DFT results

Calculations on hexagonal-diamond Ge in P6₃/mmc, hexagonal (ε = +1% along [112̄0], all other strain components zero) with GFN1-xTB (tight binding) (remark: without LO-TO splitting) yield a highest Γ-point phonon frequency of 228 1/cm. Measurements on unstrained Ge (4-layer polytype, P63/mmc) find a highest zone-centre phonon of 299 cm⁻¹ (powder, Raman).